With HSE, we obtain for O6PbSnSrTi (space group I-4) (ε_biax = +1.5% in the (100) plane) a calculated min. direct gap of 4.251 eV. With r²SCAN, we obtain for Al2GaO6Sc (space group R3) ((0001)-plane biaxial strain: +4.5%, cell clamped out of plane) a calculated band gap of 3.79 eV. With BLYP, we obtain for Mg6SSe5 (space group R3) a calculated min. direct gap of 2.853 eV. Calculations on HfPd5 (space group F-43m) with PW91 (remark: doubtful: it includes the strain energy of another functional's geometry) yield a formation energy of -0.40 eV atom⁻¹. With LAK, we obtain for BaO6SrZr2 (space group P4/mmm) a V/N of 14.9 Å3/atom. With SevenNet-l3i5 (machine-learned potential), we obtain for CoO6RuSc2 (space group C2/m) a bulk modulus B0 of 87 GPa. With rVV10, we obtain for MoS2Te2W (space group P-6m2) (remark: doubtful) a second-order elastic constant C44 of 15.05 GPa and a ν (Hill average) of 0.232. With SevenNet-l3i5 (machine-learned potential), we obtain for TiGe2S2O4 (space group P1) a lowest q = 0 optical phonon frequency ν_opt (minus sign if imaginary) of 67.82 1/cm. With PET-OMat-S (machine-learned potential), we obtain for O2Si (space group Cc) (-3.6% axial strain in the [010] direction) a ΔE vs. the undeformed cell of 3.504 meV per atom and a σ_uniaxial (tensile > 0) of -2.009 GPa. With GGA-PBE, we obtain for S8TiV2W (space group C2/m) a crystal density of 4.439 g/cm³, a mean nearest-neighbour distance of 2.338 Å, a cell parameter a of 11.67 Å, a b-axis length of 6.520 Å, a unit cell dimension c of 5.802 Å and a β (conventional cell) of 90.37 deg. Calculations on NiO (space group R-3m) with MACE-MPA-0 (machine-learned potential) yield a V/N of 9.6 Å3/atom. In the lab, NiO (Fm-3m) shows a volume of 9.12 Å³/atom (diffraction). Calculations on a 2D slab of O2Pt (under an in-plane biaxial strain of +0.8%) with PW91 yield a calculated band gap of 1.57 eV.